Calculated properties

Q: What does DFT-PBEsol give for the (0001) surface of AlGaO3 (R-3) (17.7 Å film)?
A: The ionization energy is 6.7 eV.

Task: estimate the DFT-PBEsol result for the (11-20) surface of Cu2InAlO4 (copper indium aluminum oxide) (#164) (4.6 Å thick).
Answer: ionization energy 4.6 eV

Task: estimate the HSE06@PBE result for the (11-20) surface of CuPt-ordered InAlP2 (#160) (8.1 Å thick).
Answer: calculated band gap 2.2 eV
When In0.5Al0.5P (zincblende random alloy, F-43m) is measured, the smallest direct gap is 2.6 eV (film, low-temperature optical absorption).

Q: What does PET-OMAD-S (machine-learned potential) give for Ga4Al2AsN3P2 (#5)?
A: The isotropic shear modulus μ (Hill approximation) is 61.45 GPa, the E_VRH is 156.6 GPa, the frequency of the highest optical mode at Γ in the computed cell is 580.6 cm-1, the mixing energy relative to Ga2AlAs2P and Ga2AlN2P in the I-4m2 structure is 88.76 meV atom⁻¹, the Voigt-Reuss-Hill Poisson ratio ν_VRH is 0.274 and the Vickers hardness (empirical model) is 9.279 GPa.

Task: estimate the DFT-PBE result for the (110) surface of MoRu intermetallic (#221) (6.6 Å thick) (remark: doubtful).
Answer: net magnetic moment μ 0.1 μ_B/atom

Task: estimate the r2SCAN+rVV10 result for a 2D form of C (#166) (4-layer-thick film) (remark: doubtful).
Answer: E_vac − EF 4.3 eV
Experiment gives C (graphene monolayer, P63/mmc) a work function of 4.63 eV (monolayer, ultraviolet photoelectron spectroscopy).

Task: estimate the DFT-r2SCAN result for Mg3ZnO4 (magnesium zinc oxide) (#65).
Answer: unit-cell edge length a 5.959 Å, unit-cell edge length b 8.430 Å, lattice parameter c 2.985 Å, crystal density 4.481 g cm⁻³, average nearest-neighbor distance 2.096 Å and Mg–neighbour distance averaged over the 6 closest atoms 2.100 Å

Task: estimate the DFT-r2SCAN result for the (11-20) surface of InBP2 (#160) (3.6 Å thick).
Answer: electron affinity 4.1 eV

Q: What does DFT-PBEsol give for B19′ NiTi?
A: The unit-cell edge length a is 2.876 Å, the unit-cell edge length b is 3.981 Å, the lattice parameter c is 4.752 Å, the crystal density is 6.683 g cm⁻³, the average nearest-neighbor distance is 2.497 Å and the angle between the a and c axes of the conventional cell is 103.3 degrees.
In the lab, it shows a = 2.88, b = 4.115, c = 4.654 Å (B19' monoclinic martensite, 100 K, synchrotron powder XRD, on the paper's own axes) and a density of 6.45 g/cm³ (martensite).

Task: estimate the DFT-PBE result for a (110)-cut slab of InAs (indium arsenide) (thickness of about 9 Å, with substitution of the outermost As by Sb).
Answer: ionization energy 4.4 eV

Q: What does SevenNet-0 (machine-learned potential) give for PtNiSi (platinum nickel silicide) (#119)?
A: The min. optical phonon freq. at Γ (imag. as negative) is 187.3 cm-1.

Task: estimate the DFT-PBE result for a (0001)-cut slab of TaSi2 (tantalum silicide) (slab thickness of about 9 Å).
Answer: E_vac − EF 4.2 eV